Simulation summary

PET-OMAD-S (machine-learned potential) gives B2 ScAg (Pm-3m) a G_Hill of 32.17 GPa, a polycrystalline Young's modulus (Hill) of 85.75 GPa, a stiffness matrix element C11 of 107.4 GPa, a stiffness matrix element C12 of 74.55 GPa, a stiffness matrix element C44 of 50.31 GPa and a νH of 0.333.
r2SCAN+rVV10 gives zincblende gallium(III) nitride a G_Hill of 112.1 GPa and a polycrystalline Young's modulus (Hill) of 283.5 GPa. As measured, GaN (F-43m) has a Young's modulus of 293 GPa (film, Berkovich nanoindentation). As measured, GaN (P63mc) has a shear modulus of 123 GPa (isotropic average of measured elastic constants).
rigid-ion Morse (force field) predicts that ZnSnO3 (R32) (started as R32) has a G_Hill of 75.58 GPa, a polycrystalline Young's modulus (Hill) of 195.9 GPa, a stiffness matrix element C11 of 268.7 GPa, a stiffness matrix element C12 of 112.8 GPa, a stiffness matrix element C13 of 97.59 GPa and a stiffness matrix element C33 of 285.7 GPa.
GFN1-xTB (tight binding) predicts that ordered AlP0.5As0.5 (R3m) (on the lattice of Ga2PAs) has a G_Hill of 29.29 GPa, a polycrystalline Young's modulus (Hill) of 72.45 GPa, a stiffness matrix element C11 of 90.34 GPa, a stiffness matrix element C12 of 27.71 GPa, a stiffness matrix element C13 of 20.04 GPa and a stiffness matrix element C33 of 96.51 GPa.
GGA-PBEsol predicts that HfSiO4 (hafnium orthosilicate) (F-43m) has a G_Hill of 21.86 GPa, a polycrystalline Young's modulus (Hill) of 61.55 GPa, a stiffness matrix element C11 of 131.1 GPa, a stiffness matrix element C12 of 102.0 GPa and a stiffness matrix element C44 of 28.69 GPa. As measured, HfSiO4 (I41/amd) has a Young's modulus of 297 GPa (powder, nanoindentation).
PBEsol+D3(BJ) predicts that wurtzite CdTe (P63mc) has a G_Hill of 11.66 GPa, a polycrystalline Young's modulus (Hill) of 32.25 GPa, a stiffness matrix element C11 of 62.45 GPa, a stiffness matrix element C12 of 41.52 GPa and a stiffness matrix element C13 of 33.64 GPa. Experiment gives CdTe (F-43m) a shear modulus of 13.9 GPa (polycrystal). Experiment gives CdTe (cubic, F-43m) a Young's modulus of 36.52 GPa.
MACE-MPA-0 (machine-learned potential) gives BaSrTa2O6 (Amm2) a G_Hill of 53.62 GPa, a polycrystalline Young's modulus (Hill) of 140.1 GPa, a νH of 0.307, a longitudinal sound velocity vl (polycrystalline) of 4.850 km/s, a transverse wave speed cT in a polycrystalline solid of 2.561 km/s and a Debye temperature from elastic wave velocities of 354.8 K.
PET-OMAD-S (machine-learned potential) predicts that Ga2Al2N3P (Pm) has a G_Hill of 63.21 GPa, a polycrystalline Young's modulus (Hill) of 165.3 GPa, a νH of 0.308, an estimated Vickers hardness (empirical correlation) of 9.545 GPa, a longitudinal sound velocity vl (polycrystalline) of 7.290 km/s and a transverse wave speed cT in a polycrystalline solid of 3.843 km/s.
Stillinger-Weber (force field) gives Cd2HgTe3 (P3m1) a G_Hill of 17.98 GPa, a polycrystalline Young's modulus (Hill) of 47.27 GPa, a stiffness matrix element C11 of 68.69 GPa, a stiffness matrix element C12 of 30.65 GPa, a stiffness matrix element C13 of 28.23 GPa and a stiffness matrix element C33 of 70.98 GPa.
PET-OMAD-S+D3(BJ) (machine-learned potential) gives In3P2As (Imm2) a G_Hill of 29.05 GPa, a polycrystalline Young's modulus (Hill) of 75.94 GPa, a νH of 0.307, an estimated Vickers hardness (empirical correlation) of 4.387 GPa, a longitudinal sound velocity vl (polycrystalline) of 4.473 km/s and a transverse wave speed cT in a polycrystalline solid of 2.360 km/s.
PET-OMat-S (machine-learned potential) gives Hf4S5Te3 (Cm) a G_Hill of 23.75 GPa, a polycrystalline Young's modulus (Hill) of 59.00 GPa, a νH of 0.242, a longitudinal sound velocity vl (polycrystalline) of 3.254 km/s, a transverse wave speed cT in a polycrystalline solid of 1.899 km/s and a Debye temperature from elastic wave velocities of 210.6 K.
MACE-MPA-0 (machine-learned potential) gives Cs2ReCl6 (cesium hexachlororhenate(IV)) (Fm-3m) a G_Hill of 5.24 GPa, a polycrystalline Young's modulus (Hill) of 13.17 GPa, a stiffness matrix element C11 of 18.37 GPa, a stiffness matrix element C12 of 4.35 GPa, a stiffness matrix element C44 of 4.30 GPa and a νH of 0.257.
MACE-MPA-0 (machine-learned potential) gives IrPdSi2 (Pmn2_1) a G_Hill of 76.81 GPa and a polycrystalline Young's modulus (Hill) of 201.3 GPa.
SevenNet-0 (machine-learned potential) gives LaScFe4 (F-43m) a G_Hill of 18.02 GPa, a polycrystalline Young's modulus (Hill) of 50.46 GPa, a stiffness matrix element C11 of 103.9 GPa, a stiffness matrix element C12 of 74.53 GPa, a stiffness matrix element C44 of 20.65 GPa and a νH of 0.400.
MACE-MPA-0+D3(BJ) (machine-learned potential) predicts that ZrSSe (P3m1) has a G_Hill of 22.56 GPa, a polycrystalline Young's modulus (Hill) of 55.78 GPa, a stiffness matrix element C11 of 126.8 GPa, a stiffness matrix element C12 of 22.84 GPa, a stiffness matrix element C13 of 8.14 GPa and a stiffness matrix element C33 of 39.20 GPa.
PET-OMat-S (machine-learned potential) gives HgCd3S2Te2 (P3m1) a G_Hill of 12.70 GPa, a polycrystalline Young's modulus (Hill) of 34.54 GPa, a stiffness matrix element C11 of 59.78 GPa, a stiffness matrix element C12 of 33.53 GPa, a stiffness matrix element C13 of 28.83 GPa and a stiffness matrix element C33 of 67.61 GPa.
PET-MAD-S 1.6 (machine-learned potential) predicts that MgAg2GeTe4 (I-4) has a G_Hill of 13.30 GPa, a polycrystalline Young's modulus (Hill) of 36.11 GPa, a stiffness matrix element C11 of 53.77 GPa, a stiffness matrix element C12 of 37.77 GPa, a stiffness matrix element C13 of 36.54 GPa and a stiffness matrix element C33 of 50.15 GPa.
PET-OMat-S (machine-learned potential) gives Ga5AlN6 (R3) a G_Hill of 115.0 GPa, a polycrystalline Young's modulus (Hill) of 282.0 GPa, a stiffness matrix element C11 of 337.8 GPa, a stiffness matrix element C12 of 104.4 GPa, a stiffness matrix element C13 of 74.09 GPa and a stiffness matrix element C33 of 365.7 GPa.
GGA-PBE predicts that CdO (cadmium(II) oxide) (F-43m) has a G_Hill of 17.84 GPa, a polycrystalline Young's modulus (Hill) of 50.26 GPa, a stiffness matrix element C11 of 101.9 GPa, a stiffness matrix element C12 of 86.53 GPa and a stiffness matrix element C44 of 31.01 GPa.
LDA gives Ga4AlIn3As8 (R3m) (remark: doubtful: the k-mesh, or the interpolation on it, may be too coarse) a G_Hill of 31.70 GPa, a polycrystalline Young's modulus (Hill) of 81.42 GPa, a stiffness matrix element C11 of 110.3 GPa, a stiffness matrix element C12 of 43.95 GPa, a stiffness matrix element C13 of 36.90 GPa and a stiffness matrix element C33 of 110.5 GPa.
LDA predicts that 2H-indium(III) arsenide (remark: doubtful) has a G_Hill of 26.20 GPa, a polycrystalline Young's modulus (Hill) of 68.72 GPa, a stiffness matrix element C11 of 97.71 GPa, a stiffness matrix element C12 of 49.19 GPa, a stiffness matrix element C13 of 33.66 GPa and a stiffness matrix element C33 of 118.7 GPa. In the lab, InAs (F-43m) shows a shear modulus of 28 GPa and a Young's modulus of 76 GPa (polycrystal).
PET-OMat-S+D3(BJ) (machine-learned potential) gives Cs2PbZnBr6 (I4/m) a G_Hill of 7.18 GPa, a polycrystalline Young's modulus (Hill) of 19.64 GPa, a stiffness matrix element C11 of 33.27 GPa, a stiffness matrix element C12 of 16.32 GPa, a stiffness matrix element C13 of 22.33 GPa and a stiffness matrix element C33 of 36.99 GPa.
GGA-PBE gives InScO3 (R32) a G_Hill of 67.11 GPa, a polycrystalline Young's modulus (Hill) of 177.1 GPa, a stiffness matrix element C11 of 274.1 GPa, a stiffness matrix element C12 of 139.3 GPa and a stiffness matrix element C13 of 108.2 GPa.
MACE-MPA-0 (machine-learned potential) predicts that InGaSb2 (P3m1) has a G_Hill of 21.80 GPa, a polycrystalline Young's modulus (Hill) of 56.21 GPa, a stiffness matrix element C11 of 74.74 GPa, a stiffness matrix element C12 of 34.60 GPa, a stiffness matrix element C13 of 23.81 GPa and a stiffness matrix element C33 of 85.84 GPa.
SevenNet-0+D3(BJ) (machine-learned potential) gives TiNiGe (F-43m) (on the lattice of TiNiSn) a G_Hill of 33.13 GPa, a polycrystalline Young's modulus (Hill) of 86.95 GPa, a stiffness matrix element C11 of 114.6 GPa, a stiffness matrix element C12 of 58.44 GPa, a stiffness matrix element C44 of 36.99 GPa and a νH of 0.312.
PET-OMat-S (machine-learned potential) predicts that CuAu3 (Pm-3m) has a G_Hill of 23.56 GPa, a polycrystalline Young's modulus (Hill) of 66.87 GPa, a stiffness matrix element C11 of 157.6 GPa, a stiffness matrix element C12 of 128.5 GPa, a stiffness matrix element C44 of 32.52 GPa and a νH of 0.419.
SevenNet-0 (machine-learned potential) gives Bi2RuAlO6 (P4/mmm) a G_Hill of 41.51 GPa, a polycrystalline Young's modulus (Hill) of 116.2 GPa, a stiffness matrix element C11 of 231.4 GPa, a stiffness matrix element C12 of 189.4 GPa, a stiffness matrix element C13 of 150.6 GPa and a stiffness matrix element C33 of 297.1 GPa.
GFN1-xTB (tight binding) gives wurtzite indium(III) phosphide a G_Hill of 25.38 GPa, a polycrystalline Young's modulus (Hill) of 67.68 GPa, a stiffness matrix element C11 of 103.0 GPa, a stiffness matrix element C12 of 52.46 GPa, a stiffness matrix element C13 of 43.18 GPa and a stiffness matrix element C33 of 126.6 GPa. Experiment gives InP (F-43m) a shear modulus of 34 GPa and a Young's modulus of 86 GPa.
Stillinger-Weber (force field) predicts that Cd4Zn2S3Se3 (P3m1) has a G_Hill of 35.54 GPa, a polycrystalline Young's modulus (Hill) of 89.86 GPa, a stiffness matrix element C11 of 116.6 GPa, a stiffness matrix element C12 of 42.12 GPa, a stiffness matrix element C13 of 35.23 GPa and a stiffness matrix element C33 of 113.7 GPa.
PET-OMat-S (machine-learned potential) gives VGeSi (F222) a G_Hill of 112.8 GPa and a polycrystalline Young's modulus (Hill) of 272.1 GPa.
MACE-MPA-0 (machine-learned potential) gives CuZnO2 (R3m) a G_Hill of 23.05 GPa, a polycrystalline Young's modulus (Hill) of 64.96 GPa, a stiffness matrix element C11 of 171.2 GPa, a stiffness matrix element C12 of 106.5 GPa, a stiffness matrix element C13 of 84.22 GPa and a stiffness matrix element C33 of 182.0 GPa.
PET-OMat-S (machine-learned potential) predicts that Co2ZrSnH6 (Amm2) has a G_Hill of 30.04 GPa and a polycrystalline Young's modulus (Hill) of 81.12 GPa.